First-principles data

InGaC3N6 (R3c); HSE06@PBE; calculated bandgap energy: 3.18 eV
CdI2 (R-3m); rVV10; calculated bandgap energy: 2.02 eV [lab value: CdI2 (P63mc): band gap = 3.47 eV (an indirect gap, at an unstated temperature, from the absorption edge)]
BaCaTi2O6 (Pmm2); HSEsol; calculated bandgap energy: 3.54 eV
L12 Fe3Ga (Pm-3m), -2.4% uniaxial strain along [001], other dimensions held; LDA; calculated bandgap energy: 0.00 eV
Cd3Cu3P4 (P-42m); GGA-PBE; calculated bandgap energy: 0.00 eV
Cs3Bi2 (C2/c), uniaxial [100] strain of -1%; GGA-PBEsol; calculated bandgap energy: 0.00 eV
VW2Ge3Si3 (I4mm); MS2; calculated bandgap energy: 0.00 eV
LaLuO3 (P2_1/m), ε_biax = -1.2% in the (100) plane; PBE+D3; calculated bandgap energy: 4.02 eV [lab value: LaLuO3 (Pnma): optical gap = 5.6 eV (at an unstated temperature, on a single crystal)]
rock-salt InN, cell parameters taken from ZrN; GGA-PBEsol; calculated bandgap energy: 0.50 eV [lab value: unstrained InN (phase not stated): band gap = 0.7 eV (approximate, revised value)]
Pb2Sn2Se2TeS (P4/mmm); PBEsol0 (remark: doubtful: the k-points may have missed a band edge, or a crossing of bands); calculated bandgap energy: 0.91 eV
GaAl3As3Sb (Pmm2); GGA-PBEsol; calculated bandgap energy: 0.79 eV
In2GaAs3 (I-4m2); PBE+D3(BJ); calculated bandgap energy: 0.00 eV
In2Te5 (I4/m); PBE0; calculated bandgap energy: 2.08 eV
Nb6CP5 (P2/m), under an applied pressure of 3 GPa; GGA-PBEsol; calculated bandgap energy: 0.00 eV
orthorhombic SiS2; optB88-vdW; calculated bandgap energy: 2.51 eV
CsAg3O2 (P-3m1); GW (G0W0@PBE); calculated bandgap energy: 2.71 eV